Simulation summary

When monoclinic ordered SnS0.2Te0.8 (C2/m, monoclinic) is calculated with rSCAN (remark: doubtful: the gap is so narrow that the bands may be crossed or inverted), the calculated E_gap is 0.03 eV. When monoclinic TlSeS (P2_1/c, monoclinic) is calculated with DFT-LDA, the hole conductivity effective mass (directional harmonic mean) is 0.388 m_e. When orthorhombic Al3RhIr2 (Cmmm, orthorhombic) (-2% biaxial strain in the (001) plane) is calculated with r2SCAN meta-GGA, the lowest zone-centre optic mode frequency (negative when imaginary) is 113.8 cm⁻¹. We ran DD-r2SCANH+SOC on tetragonal ZnMgSi2P4 (I-4, tetragonal) and found that its calculated direct gap E_g,dir is 2.159 eV. We ran r2SCAN meta-GGA on orthorhombic Pt2TiSr (Cmmm, orthorhombic) and found that its calculated E_gap is 0.00 eV. When trigonal ZnLiCsF6 (P312, trigonal) (on the lattice of CsLiHgF6) is calculated with DFT-LDA (remark: without LO-TO splitting), the maximum zone-center phonon frequency (no LO-TO splitting) is 449 cm⁻¹. When monoclinic ordered GeTe0.5Se0.5 (Pm, monoclinic) is calculated with r2SCAN meta-GGA (remark: doubtful: it includes the strain energy of another functional's geometry), the mixing energy relative to GeTe and GeSe in the R3m structure is 16.10 meV per atom. We ran r2SCAN+D3(BJ) on orthorhombic SnCd4S5 (Imm2, orthorhombic) and found that its formation enthalpy is -0.70 eV atom⁻¹. When hexagonal LiICl2 (P6_3/mmc, hexagonal) is calculated with r2SCAN meta-GGA (remark: doubtful), the average ε_∞ is 3.664 and the n_avg (long-wavelength limit, mean over directions) is 1.914. We ran BEEF-vdW on K2Lu4TaNbO12 (Cm) and found that its V/N is 14.1 Å3/atom. We ran DFT (PBEsol) on orthorhombic WSrO4 (Cmc2_1, orthorhombic) (remark: without LO-TO splitting) and found that its maximum zone-center phonon frequency (no LO-TO splitting) is 862 cm⁻¹. In experiments on WSrO4 (I41/a), the highest zone-centre phonon is 921 cm⁻¹ (room-temperature Raman scattering). When SrMgZn2Ge2 (P-3m1) (-1.6% biaxial strain in the (0001) plane) is calculated with r2SCAN+rVV10, the density of states within about 0.2 eV of the Fermi energy is 0.113 states/eV per atom, the elastic strain energy is 5.833 meV per atom and the average in-plane stress (tensile positive) is -2.920 GPa.